Computed values

Task: estimate the PBEsol result for an AgIrMoW(001) slab (space group Pmma) (t_film = 9.8 Å).
Answer: theoretical band gap 0.00 eV

Task: estimate the r²SCAN result for the (10-10) surface of VRu3 (space group P63/mmc) (14.0 Å film).
Answer: theoretical band gap 0.00 eV

Q: What does HISS+SOC give for Ga2AsSb (space group P21)?
A: The theoretical band gap is 0.00 eV.
When GaAs0.5Sb0.5 (alloy, F-43m) is measured, the band gap is 0.81 eV.

Q: What does r²SCAN+rVV10 give for a freestanding sheet of Ge2SeTe (space group Pmc21) (layer number N = 1)?
A: The theoretical band gap is 1.03 eV.

Task: estimate the HISS result for a ZnCdSSe(100) slab (space group Pmn21) (t_film = 6.1 Å).
Answer: theoretical band gap 3.44 eV
When Cd0.5Zn0.5S0.5Se0.5 (wurtzite, P63mc) is measured, the band gap is 2.45 eV (film, 300 K, optical transmission).

Q: What does r²SCAN+SOC give for a Pd3Ca2(100) slab (space group P4/mbm) (t_film = 10.5 Å)?
A: The theoretical band gap is 0.00 eV.

Q: What does HSE06 give for AlCo5MoNb (space group Amm2)?
A: The theoretical band gap is 0.00 eV.

Q: What does r²SCAN give for a KAs(001) slab (space group P212121) (t_film = 11.5 Å)?
A: The theoretical band gap is 1.17 eV.

Q: What does PBEsol+DMFT give for Co2FeB (space group Pna21)?
A: The theoretical band gap is 0.00 eV.

Q: What does PBEsol give for theta-Al2O3?
A: The theoretical band gap is 4.54 eV.
Experiment gives it a band gap of 7.4 eV (θ).

Task: estimate the HSE06 result for a Cu2AgNi(11-20) slab (space group R3m) (t_film = 7.9 Å).
Answer: theoretical band gap 0.00 eV

Q: What does HSE06 give for a Sn6CuAu2Ni3(10-10) slab (space group P-3m1) (t_film = 10.6 Å)?
A: The theoretical band gap is 0.00 eV.